Calculated properties

* BeTe3 in P-421m: DFT (PBE) average volume per atom 31.8 A^3/atom
* MoCaSr2O6 in Fm-3m: HSE06@PBE calculated energy gap 3.91 eV [lab value: MoCaSr2O6 (P21/c): optical gap 2.7 eV (at room temperature, from the onset of optical absorption)]
* MoBaP2O8 in C2/m: r2SCAN+rVV10 (remark: doubtful) D(E) averaged from about 0.4 eV below to about 0.4 eV above EF 0.217 states/eV per atom, spin polarization near the Fermi level 100 %
* indium monosulfide in R3m, with the lattice vectors of InSe: PBE+D3(BJ) (remark: without LO-TO splitting) maximum zone-center phonon frequency (no LO-TO splitting) 259 cm-1 [lab value: unstrained InS (Pnnm): highest zone-centre phonon 317.6 cm⁻¹ (single crystal, 300 K, Raman scattering)]